{"compound": "Ruddlesden–Popper Sr₃Ti₂O₇", "space_group": "I4/mmm", "system": "-2.4% uniaxial strain along [110], other dimensions held", "experiment": "unstrained Sr3Ti2O7 (layered perovskite, I4/mmm): band gap = 3.2 eV", "method": "optB88-vdW", "calculated band gap [eV]": 1.97}
{"compound": "Ba₃SnI₈", "space_group": "P3m1", "method": "r2SCAN meta-GGA", "average electron effective mass [m_0]": 0.52}
{"compound": "NbMoN2", "space_group": "P-3m1", "system": "on the lattice of VMoN2", "method": "DFT (PBEsol)", "density of states N(E) averaged over approximately EF ± 0.4 eV [states/eV per atom]": 0.365}
{"compound": "BaGa₂As₂", "space_group": "P2₁/c", "system": "at 3 GPa", "experiment": "BaGa2As2 (P21/c) at ambient pressure: volume = 25.62 Å³/atom (200 K, diffraction)", "method": "DFT (PBEsol)", "cell volume per atom [Å³ per atom]": 23.7}
{"compound": "Nb2WMo2", "space_group": "C2/m", "method": "DFT (PBEsol)", "density of states N(E) averaged over approximately EF ± 0.2 eV [states/eV per atom]": 0.533}
{"compound": "Sr₆CN₂Te", "space_group": "P4/mmm", "method": "PET-OMAD-S (machine-learned potential)", "remark": "without LO-TO splitting", "highest phonon wavenumber at q = 0 (without LO–TO splitting) [cm⁻¹]": 482}
{"compound": "Sn5Ge7", "space_group": "P3", "method": "DFT (PBE)", "E_form [eV per atom]": 0.06}
{"compound": "Zr₅CN₄", "space_group": "C2/m", "system": "+2% biaxial strain in the (100) plane", "method": "r2SCAN meta-GGA", "cell volume per atom [Å³ per atom]": 12.6}